| Crystal | Symmetry | System | expt. | Functional | Remark | Result |
|---|---|---|---|---|---|---|
| Ba₂SrNb₂O₈ | P2₁ | - | - | DFT (r2SCAN) | - | volume 16.8 Å³/atom |
| ZnBe₂N₂ | I4̄m2 | - | - | DFT (r2SCAN) | - | formation energy -0.80 eV/atom |
| Fe₃CrO₆ | Cmc2₁ | transition: Curie | - | r²SCAN linear response | - | Curie-Weiss temperature by linear response -1269 K |
| aluminum oxyfluoride (AlOF) | P3̄ | treated as non-magnetic | - | r²SCAN+rVV10 | - | shear modulus 43 GPa; Young's modulus 109 GPa |
| CsAs₄O₆F | P1 | - | - | rev-vdW-DF2 | - | magnetic moment 0.00 μB/atom |
| Ta₃W₄Al | I4/mmm | - | - | DFT-PBE | - | magnetic moment 0.00 μB/atom |
| rubidium tetrachlorochromate(II) (Rb₂CrCl₄) | Cmce | - | Rb2CrCl4 (I4/mmm): volume 29.78 Å³/atom (diffraction) | DFT-PBE | - | volume 30.2 Å³/atom |
| Mn₃B | I4/mcm | - | - | DFT (r2SCAN) | - | volume 10.8 Å³/atom |
| ZrNb2O6 | P42/mnm | - | - | DFT-PBE | - | bulk modulus 217 GPa |
| LuCu₃ZnS₄ | Pmc2₁ | - | - | DFT (r2SCAN) | - | magnetic moment 0.00 μB/atom |
| Ca₅Sb₃ | P6₃/mcm | - | - | DFT-PBE | - | density 3.77 g/cm³; energy above competing phases -39 meV/atom; cohesive energy 3.20 eV/atom; states at Fermi level 0.17 per eV per atom |
| LaPt₂AlSn | P4/nmm | - | - | DFT (r2SCAN) | - | volume 21.2 Å³/atom |
| Ti₃Al₂B₄N₃ | P3̄m1 | - | - | DFT-PBE | - | shear modulus 220 GPa; Young's modulus 512 GPa |
| cubic rubidium nickel fluoride | - | - | - | DFT (HSE06) | - | band gap of the HSE06 run from which G0W0 starts 6.17 eV |
| t-zirconium dioxide | - | - | - | hybrid DFT (HSE06) | - | magnetic moment 0.00 μB/atom |
| LiClO4 | P21/m | - | - | r²SCAN+rVV10 | - | calculated excess of a free layer's least direct gap over its band gap 0.00 eV; depth of a free layer's highest filled level below the vacuum's 8.41 eV; step in the vacuum level across a free layer 0.00 eV; calculated excess of a free layer's band gap over the crystal's 0.28 eV; net moment of a free layer 0 μB per nm² |
| DyPd2Si | Pnma | - | - | DFT-PBE | - | formation energy -0.98 eV/atom |
| CaPbP₂Se₆ | P2₁ | - | - | r²SCAN+rVV10 | - | formation energy -0.74 eV/atom |
| Ti₂NiP₂ | P6₃/mmc | - | - | DFT (r2SCAN) | - | formation energy -1.15 eV/atom |
| hafnium selenite (Hf(SeO₃)₂) | P3̄ | - | - | DFT-PBE | - | magnetic moment 0.00 μB/atom |
| NaMn₂CuAs₂ | I4₁md | - | - | a study of an altermagnet's splitting in HSE06 (with r²SCAN's k-mesh correction) | from a coarse k-mesh | mean altermagnetic splitting in HSE06 0.149 eV |
| potassium dithioferrate (KFeS₂) | I4̄2d | - | KFeS2 (C2/c): ordered moment 2.43 μB (powder, for Fe, neutron diffraction) | DFT (r2SCAN) | - | largest atomic moment 3.39 μB; magnetisation 0.00 T; lead of parallel spins over the best other order -519 meV per magnetic atom |
| protactinium tetrachloride (PaCl₄) | I4₁/amd | - | - | r²SCAN+rVV10 | - | magnetic moment 0.00 μB/atom |
| KCoO2 | I-42d | - | - | DFT-PBEsol | - | magnetic moment 0.00 μB/atom |